Computed values

At the r2SCAN meta-GGA level, Ba₂Cl₄K₂S [C2/m, #12] shows a total magnetic moment per atom of 0.00 μB per atom.

According to HSE06 hybrid DFT, Hf₇O₁₆Sr₂ [R3̄, #148] has a formation energy from the elements of -3.57 eV per atom.

At the r2SCAN+U level, Ca₃O₄Ti [R3̄m, #166] shows a shear modulus of 83 GPa and a Young's modulus of 204 GPa.

At the r2SCAN meta-GGA level, NaO₆V₃ [P2₁/c, #14] shows a formation energy from the elements of -2.59 eV per atom.

At the r2SCAN meta-GGA level, N₅NbNiTi₂ [C2/m, #12] shows a formation energy from the elements of -1.11 eV per atom.

As measured, SiO2 (P42/mnm) has an optical gap of 8.75 eV (single crystal, 290 K, optical absorption threshold). As measured, SiO2 (amorphous, fused quartz glass) has a density of 2.2 g/cm³ (293 K). At the r2SCAN0 level, silicon(IV) oxide [I4̄3m, #217] shows a calculated Eg (direct) of 8.79 eV, a calculated density of 1.77 g/cm^3 and an E_compound − E_competing phases of 12 meV/atom.

At the GGA-PBEsol level, Fe₂Pd₄Sn₅Ti₂Zr₃ [P4₂/nmc, #137] shows a cell volume per atom of 18.8 Å³ per atom.

According to r2SCAN+U+rVV10, CrF₈Ti [I4/mcm, #140] has a total magnetic moment per atom of 0.00 μB per atom.